[PBEsol] CdKCsO2 [#12] (remark: doubtful): static dielectric constant = 9.8
[PBEsol] Hf2Sn [I4/mmm], on the lattice of Ti2Sn: resistivity times mean free path, ρλ (in the basal plane) = 30.13 10⁻¹⁶ Ω m², resistivity times mean free path, ρλ (along c) = 17.91 10⁻¹⁶ Ω m²
[MACE-MPA-0 (machine-learned potential)] In4GeO8 [C2/m]: bulk modulus = 77 GPa
[HSE06] AlSc2YN4 [#166], +1.6% equibiaxial strain in (10-10): strain normal to the (10-10) plane = -0.967 %
[PET-OMat-S (machine-learned potential)] Ti2PbMgO6 [#25] (remark: without LO-TO splitting): highest zone-center phonon = 796 cm-1
[r²SCAN] Al3GaP3As [#25]: volume = 21.0 Å³/atom
[PBEsol] MoTaNb2 [#47]: transverse speed of sound in a polycrystal = 2.065 km/s, elastic Debye temperature = 271.1 K
[PBEsol] B-Ta2O5, at a pressure of 9 GPa: lowest optical phonon at the zone centre (negative if imaginary) = 85.19 cm⁻¹, mean electronic relative permittivity = 5.810, long-wavelength refractive index (mean over directions) = 2.410 [observed: Ta2O5 (phase not stated) at ambient pressure: electronic permittivity 4.84 (refractive index squared), refractive index 2.28 (at 400 nm)]
[AM05] ZnCd3Ca [#107]: volume = 22.8 Å³/atom
[DD-PBE0] ZnSc2GeO6 [#146], +5.4% shear, axes [11-20] and [1-100]: computed band gap = 5.79 eV
[PET-OMat-S (machine-learned potential)] MoNi3 [Pmmm]: volume = 11.9 Å³/atom [observed: MoNi3 (Pmmn): volume 11.90 Å³/atom (diffraction)]
[r²SCAN] PbSn3Se2Te2 [#42]: volume = 31.4 Å³/atom
[PET-OMat-S (machine-learned potential)] Al2In2As3Sb [#160], +3% [1-100] uniaxial strain (remark: without LO-TO splitting): highest zone-center phonon = 339 cm-1
[PBEsol] TaIrRhZn [I-4m2], +1.5% uniaxial strain along [001], other dimensions held (remark: without LO-TO splitting): highest zone-center phonon = 198 cm-1
[rev-vdW-DF2] PoTe3Cl4 [#8] (remark: doubtful): hole mass (harmonic mean over directions) = 2.029 m_e
[PBEsol] Mg2CdC3N6 [C2/m]: hole mass (harmonic mean over directions) = 1.016 m_e, shear modulus (Hill average) = 27.71 GPa, Young's modulus (Hill average) = 76.17 GPa, highest zone-centre vibration of the computed cell = 2107 cm⁻¹, energy of mixing from MgCN2 and CdCN2 in the R-3m structure = 4.306 meV/atom, Poisson's ratio (Hill average) = 0.374
[PET-MAD-S 1.6 (machine-learned potential)] zinc-blende CdSe [#216]: mean lattice thermal conductivity at 300 K = 10.29 W/(m K), mean lattice thermal conductivity at 300 K with a single isotope of each element = 10.67 W/(m K) [observed: CdSe (P63mc): thermal conductivity 7.498 W/(m K) (295 K, photopyroelectric diffusivity and effusivity)]
[PBEsol] Pb2MgS2Se [#71] (remark: without LO-TO splitting): highest zone-center phonon = 216 cm-1
[r²SCAN] NiHf2S4 [#8]: highest zone-centre vibration of the computed cell = 382.3 cm⁻¹
[PBEsol] In5PSb4 [I-4]: formation energy = -0.09 eV/atom
[PET-MAD-S 1.6 (machine-learned potential)] defect stannite In2ZnSe4: volume = 27.6 Å³/atom [observed: In2ZnSe4 (I-4): volume 26.60 Å³/atom (diffraction)]
[PBEsol] Lu2N [#166], using the Sc2N cell parameters: resistivity at 300 K = 18.6 μΩ cm
[vdW-DF2] Cu5Co [#65]: magnetic moment = 0.21 μB/atom
[PBEsol] Cd4BeSSe4 [#44]: volume = 24.9 Å³/atom